Computed values

IBr (iodine monobromide) [P2₁/c] by MACE-MPA-0+D3(BJ) (machine-learned potential) => average volume per atom 39.2 Å3/atom
rocksalt tin antimonide [Fm3̄m] by DFT-LDA => average volume per atom 27.4 Å3/atom; vs expt.: volume = 28.79 Å³/atom (diffraction)
Ba₂Cu₂Cd₂S₅ [C2/m], +2% [001] uniaxial strain by PET-OMAD-S+D3(BJ) (machine-learned potential) => average volume per atom 21.4 Å3/atom
Ca3MgF8 [Immm] by DFT (PBEsol) => average volume per atom 14.4 Å3/atom